Cd3PBi (Cmme) / PBE+D3(BJ) (remark: doubtful) / density of electronic states g(E) within roughly 0.2 eV on either side of the Fermi level: 0.327 states/eV per atom
CoDy₄Mg (#216) / DFT (PBE) (remark: 4f levels left out) / calculated lowest unoccupied minus highest occupied band energy on the Brillouin-zone sampling grid (can exceed the band gap, 0 if smaller than 0.1 eV): 0.00 eV
MoNiSi (F-43m) / DFT (PBE) / density of electronic states g(E) within roughly 0.2 eV on either side of the Fermi level: 0.925 states/eV per atom / average electron speed at the Fermi level: 2.016 10⁵ m/s / spin polarization near E$_F$: 24.32 % / largest atomic spin magnetic moment: 1.095 μB
tetragonal lead zirconate titanate 50/50 (P4/mmm) / MACE-MPA-0 (machine-learned potential) / cell volume per atom: 13.8 Å³ per atom
CoMnO3 (R-3) / PBE+U / net magnetic moment μ: 0.00 Bohr magnetons per atom; vs observed: saturation moment per atom = 0.14 μB (ilmenite, approximate, per formula unit)
rhombohedral InN$_2$Sc (R$\bar{3}$m), -1.5% axial strain in the [0001] direction / DFT (PBEsol) / average electron effective mass: 0.68 m_e
CaCl2-type CaBr2 (Pnnm), -1% uniaxial strain along [010] / PET-OMat-S (machine-learned potential) / cell volume per atom: 34.3 Å³ per atom; vs observed: unstrained CaBr2 (Pnnm): volume = 32.74 Å³/atom (diffraction)
monoclinic MoReTe$_8$W$_2$ (Pm) / DFT (LDA) (remark: doubtful: it includes the strain energy of another functional's geometry) / ΔE$_f$: -0.13 eV/atom
tetragonal CdHgS$_2$ (P$\bar{4}$m2), +1% axial strain in the [110] direction / DFT (PBEsol) / elastic strain energy: 0.173 meV atom⁻¹ / axial stress under uniaxial loading (tensile positive): 0.269 GPa
cubic AsBiN$_2$Sr$_6$ (Fm$\bar{3}$m) / DFT (r2SCAN) / cell volume per atom: 27.6 Å³ per atom
berlinite (aluminium orthophosphate) (P3$_1$21), -0.8% equibiaxial strain in (11$\bar{2}$0) / DFT (PBE) / elastic strain energy: 0.520 meV atom⁻¹ / ⟨σ$_∥$⟩ (tension positive): -0.649 GPa
demicheleite-(Cl) (bismuth thiochloride), +3% axial strain in the [001] direction / PBE+D3(BJ) / cell volume per atom: 25.5 Å³ per atom; vs observed: unstrained BiSCl (Pnma): volume = 25.33 Å³/atom (diffraction)
orthorhombic hafnium titanate (Pmn2$_1$) / DFT (r2SCAN) (remark: doubtful: it includes the strain energy of another functional's geometry) / ΔE$_f$: -3.58 eV/atom; vs observed: HfTiO4 (orthorhombic alpha-PbO2 type, disordered, Pbcn): formation enthalpy = -2034 kJ/mol, or -3.513 eV/atom (powder, 298 K, oxide-melt solution calorimetry with tabulated oxide enthalpies)
MnMoN2 (P-6m2), at 3 GPa / PET-OMat-S (machine-learned potential) / cell volume per atom: 9.2 Å³ per atom
rhombohedral Ga$_2$STe (R$\bar{3}$m), -1% equibiaxial strain in (10$\bar{1}$0) / DFT (r2SCAN) / calculated band gap: 0.00 eV
tetragonal CdCl$_2$F$_2$Rb$_2$ (P4/mmm), in the K$_2$CdF$_2$Cl$_2$ lattice / DFT (LDA) / calculated band gap: 3.11 eV
RuCo2Cu (C2/m) / DFT (PBEsol) (remark: not the ground state) / calculated band gap: 0.00 eV
cubic Na$_3$Se$_4$SrY (P$\bar{4}$3m), in the Na$_3$CaYSe$_4$ lattice / DFT (r2SCAN) / orientationally averaged effective hole mass (harmonic average): 1.216 m_e
InBNAs (P3m1) / DFT (LDA) / polycrystalline shear modulus in the Voigt-Reuss-Hill approximation: 70.07 GPa / modulus of elasticity (Hill average): 177.6 GPa / single-crystal elastic constant C11: 235.7 GPa / single-crystal elastic constant C12: 71.50 GPa / single-crystal elastic constant C13: 50.39 GPa / single-crystal elastic constant C33: 337.9 GPa
Sn7C (Amm2) / MACE-MPA-0 (machine-learned potential) / cell volume per atom: 30.3 Å³ per atom
orthorhombic cesium metaniobate (Amm2) / GW (G₀W₀@PBE) / calculated lowest direct bandgap: 6.391 eV
trigonal LuNbTe$_2$ (P$\bar{3}$m1) / DFT (PBEsol) / calculated band gap: 0.00 eV
hexagonal CuFeNdSi$_3$ (P$\bar{6}$m2) / PET-OMat-S (machine-learned potential) (remark: without LO-TO splitting) / highest optical phonon frequency at Γ: 412 1/cm
4H-carborundum, starting from P63mc structure 1 / rVV10 / calculated lowest direct bandgap: 3.501 eV; vs observed: SiC (3C, F-43m): smallest direct gap = 5.8 eV (X5v-X1c critical point transition, assigned with band calculation, reflectivity)